Compound & Symmetry & Theory & Result & expt. \\
\hline
Ba3CaMn3O9 & P-6m2, No. 187 & r²SCAN+U & cell volume per atom 14.0 Å^3/atom & - \\
AgCoP2Se6 & P-31c & r²SCAN+rVV10 & cell volume per atom 22.6 Å^3/atom & - \\
monoclinic sodium antimony disulfide & - & HSEsol & theoretical electronic band gap 1.40 eV & optical gap 1.73 eV (at room temperature, by diffuse reflectance, on a powder) \\
Ag2Au4S3 & P-3m1, No. 164 & a learned potential & energy of the lowest competing structure from a structure search relative to this crystal (both relaxed with an MLIP only) -43 meV/atom & - \\
Cs2PtAu2 & I4/mmm, No. 139 & r²SCAN & cell volume per atom 37.4 Å^3/atom & - \\
HSBr & P21, No. 4 & rev-vdW-DF2 & cell volume per atom 19.8 Å^3/atom & - \\
ZnNi2O4 & I41/amd, No. 141 & PBE & magnetic moment per atom 0.29 μ_B/atom & - \\
LiOsO2F2 & Pnc2 & r²SCAN & current spin polarization P (maximized over direction) 0.0 %; largest altermagnetic band splitting 0.00 eV; average altermagnetic spin splitting 0.000 eV; E(lowest non-altermagnetic order) − E(lowest altermagnetic order) -0.2 meV per magnetic atom & - \\
BeCm2TiO6 & R3, No. 146 & r²SCAN & E_f -3.29 eV atom⁻¹ & - \\
Na2LaBiS4 & C2, No. 5 & r²SCAN+rVV10 & magnetic moment per atom 0.00 μ_B/atom & - \\
CoVO3 & P-1, No. 2 & r²SCAN+U & cell volume per atom 10.1 Å^3/atom & - \\
Cr7Se9Br3 & Cm, No. 8 & r²SCAN & cell volume per atom 22.2 Å^3/atom & - \\